crystal	symmetry	case	measured	method	remark	V/N [A^3/atom]
zircon-type GdVO₄	-	uniaxially strained by -0.8% along [001]	unstrained GdVO4 (I41/amd): volume 13.63 Å³/atom (diffraction)	DFT-PBEsol	-	14
K2NaLaF6	I4/m	-	-	SevenNet-l3i5 (machine-learned potential)	-	19
K₂Li₂HfS₄	C2/m	-	-	DFT-PBEsol	-	21
NbZr₂N	Immm	-	-	DFT-PBEsol	-	17
MnCr₆Al₅	Cmmm	-	-	DFT-PBEsol	doubtful	13
μ-Nb₆Co₇	R3̄m	-	-	DFT-PBEsol	-	13
Sc₄CSeS₂	P1̄	(001) biaxial strain, ε = -2.4%	-	PET-OMat-S (machine-learned potential)	-	17
KBiCl₆	R3̄m	-	-	DFT (r2SCAN)	-	34